Calculated properties

When CsAsF6 (space group R-3) is calculated with CHGNet 0.3.0 (machine-learned potential), the volume per atom is 19.2 A^3/atom.
When BaNa₂S₂ (space group P-3m1) is calculated with r2SCAN+D3(BJ), the volume per atom is 26.7 A^3/atom.
We ran PBEsol on Ru₂IrAg (space group Pmm2) (-1% isotropic strain within the (001) plane) and found that its volume per atom is 14.2 A^3/atom.
We ran r2SCAN on L12 NbZn3 (space group Pm-3m) and found that its volume per atom is 14.9 A^3/atom. Experiment gives it a volume of 15.22 Å³/atom (diffraction).
When SnSi₅ (space group P3m1) is calculated with revTPSS, the volume per atom is 22.3 A^3/atom.
We ran PET-OMat-S (machine-learned potential) on FeCo₇ (space group Cmm2) and found that its volume per atom is 10.9 A^3/atom.
When LiEuPb (space group P63mc) is calculated with PBE+U, the volume per atom is 28.9 A^3/atom.
When Pb₂BiTaO₆ (space group P4/mmm) is calculated with PBEsol+U, the volume per atom is 15.0 A^3/atom.
When PTaO4 (space group Cmmm) is calculated with PBE, the volume per atom is 11.4 A^3/atom.
When ordered HgSe₀.₂₅Te₀.₅S₀.₂₅ (space group Aem2) is calculated with Stillinger-Weber (force field), the volume per atom is 29.9 A^3/atom.
When SiGeC14 (space group Imm2) (-1.5% biaxial strain in the (001) plane) is calculated with PET-OMAD-S (machine-learned potential), the volume per atom is 6.8 A^3/atom.
When HfCoNiSi2 (space group I-4m2) (+2.4% biaxial strain in the (001) plane) is calculated with PBEsol, the volume per atom is 13.5 A^3/atom.